Simulation summary

- cubic MgO2: PBEsol+D3(BJ) (remark: without LO-TO splitting) maximum zone-center phonon frequency (no LO-TO splitting) 914 cm⁻¹
- SnZn4Se5 (space group I-4): LDA calculated energy band gap 1.16 eV
- Ca2CuO3 (space group Immm), +1.5% uniaxial strain along [001]: r²SCAN (remark: without LO-TO splitting) maximum zone-center phonon frequency (no LO-TO splitting) 679 cm⁻¹; vs experimental value: unstrained Ca2CuO3 (Immm): highest zone-centre phonon 670 cm⁻¹ (powder, FTIR transmission)
- In2Ga2AsP3 (space group P3m1): PET-OMAD-S (machine-learned potential) minimum optical phonon frequency ω_min at the Γ point (imaginary modes negative) 38.56 cm⁻¹
- Y3InC (space group Pm-3m): WC calculated energy band gap 0.00 eV
- Ba2 F6 Mg1 (space group I4/mmm), -0.75% equibiaxial strain in (001): r²SCAN strain perpendicular to the (001) plane 0.762 %
- Pd5 Ru1 (space group P-62m), -1.5% [11-20] uniaxial strain: r²SCAN average volume per atom 14.6 Å^3/atom
- Hg1 Ti2 (space group I4/mmm): HISS (remark: without LO-TO splitting) maximum zone-center phonon frequency (no LO-TO splitting) 290 cm⁻¹
- Ca2ThTeS3 (space group Amm2): PBEsol bulk modulus K 39 GPa
- Ti5Ir (space group Cmmm): HSE06 (remark: without LO-TO splitting) maximum zone-center phonon frequency (no LO-TO splitting) 308 cm⁻¹
- Ag3 Au4 In1 Sr4 (space group P1): PET-OMAD-S (machine-learned potential) formation enthalpy -0.51 eV/atom
- O6 S1 Sr1 Zr1 (space group P312): GW (G₀W₀@PBEsol) calculated energy band gap 4.30 eV
- Sn2TiS3Se3 (space group P3m1): r2SCAN+D3(BJ)-ATM formation enthalpy -0.79 eV/atom
- TiTaAlN (space group P-6m2): LDA electronic DOS in a window of about ±0.2 eV centered on the Fermi energy 0.414 states/eV per atom
- Al1 Mo2 Nb1 (space group Ama2): r²SCAN average volume per atom 15.8 Å^3/atom
- hexagonal YSi2: HSE06 average volume per atom 18.9 Å^3/atom; vs experimental value: volume 17.71 Å³/atom (diffraction)
- Mg1 P1 Sb1 Sn1 (space group I212121): PET-OMAD-S (machine-learned potential) average volume per atom 29.0 Å^3/atom
- Cu3 Ni4 (space group R3), at the lattice parameters of Pt4Cu3: vdW-DF-cx electronic DOS in a window of about ±0.2 eV centered on the Fermi energy 1.359 states/eV per atom, spin polarisation near the Fermi level -64.45 %, largest local spin magnetic moment μ_spin 0.489 μ_B
- Au1 Ge1 Sc1 (space group P63mc), -1% [11-20] uniaxial strain: MS-PBEl electronic DOS in a window of about ±0.2 eV centered on the Fermi energy 0.324 states/eV per atom
- P2 Te1 Zn1 (space group R3m): HSE06+D3(BJ) calculated energy band gap 0.39 eV
- Cs5 Cu1 O2 Te1 (space group P4/mmm), pressurized to 1.5 GPa: TPSSh calculated minimum direct energy gap 1.841 eV
- 1T-ZrTe2 (space group P-3m1): HSEsol electronic DOS in a window of about ±0.2 eV centered on the Fermi energy 0.152 states/eV per atom, mean Fermi speed 3.893 10⁵ m/s
- Au1 Ga3 Mg2 (space group Pmm2): r2SCAN+rVV10 average volume per atom 18.1 Å^3/atom
- La1 O3 Sc1 (space group C2/c): MACE-MPA-0 (machine-learned potential) G_VRH 72.77 GPa, aggregate Young's modulus Y (VRH) 186.0 GPa, ω_max(Γ) of the simulation cell 661.7 cm⁻¹, Hill-averaged Poisson ratio 0.278, longitudinal wave speed cL in a polycrystal 6.458 km s⁻¹, polycrystalline transverse sound velocity 3.580 km s⁻¹
- zinc-blende MgSe (space group F-43m), sheared by +2.4% between the [001] and [110] axes: PBEsol on HSE06 bands + spin-orbit coupling orientation-averaged electron mobility at 300 K 316.7 cm² V⁻¹ s⁻¹, isotropically averaged hole mobility (T = 300 K) 21.98 cm² V⁻¹ s⁻¹
- Al3BAs4 (space group Pmm2): PBEsol minimum optical phonon frequency ω_min at the Γ point (imaginary modes negative) 77.21 cm⁻¹
- N3 Sc1 Zr2 (space group P-3m1): PBEsol single-crystal elastic constant C33 446.1 GPa, single-crystal elastic constant C44 185.0 GPa, Hill-averaged Poisson ratio 0.223, longitudinal wave speed cL in a polycrystal 8.583 km s⁻¹, polycrystalline transverse sound velocity 5.124 km s⁻¹, θD^el 746.5 K
- N1 V2 Zr1 (space group P4/nmm): PBEsol minimum optical phonon frequency ω_min at the Γ point (imaginary modes negative) 98.72 cm⁻¹, ρph(300 K) in the ab plane 40.49 micro-ohm cm, e-ph resistivity at 300 K (I ∥ c) 83.06 micro-ohm cm, electron-phonon mass enhancement parameter λ 0.624, mean free path of electrons at 300 K 2.757 nm
- Al1 N4 Sc3 (space group I4/mmm): PBEsol (remark: without LO-TO splitting) maximum zone-center phonon frequency (no LO-TO splitting) 596 cm⁻¹
- In2S2Te (space group Immm): PBEsol bulk modulus K 41 GPa
- LaPdMnGe2 (space group I-4m2), at 10 GPa: MACE-MPA-0 (machine-learned potential) (remark: without LO-TO splitting) maximum zone-center phonon frequency (no LO-TO splitting) 235 cm⁻¹
- Fr2 I5 Nb1 Se1 (space group I4mm): PET-MAD-S 1.6 (machine-learned potential) (remark: without LO-TO splitting) maximum zone-center phonon frequency (no LO-TO splitting) 345 cm⁻¹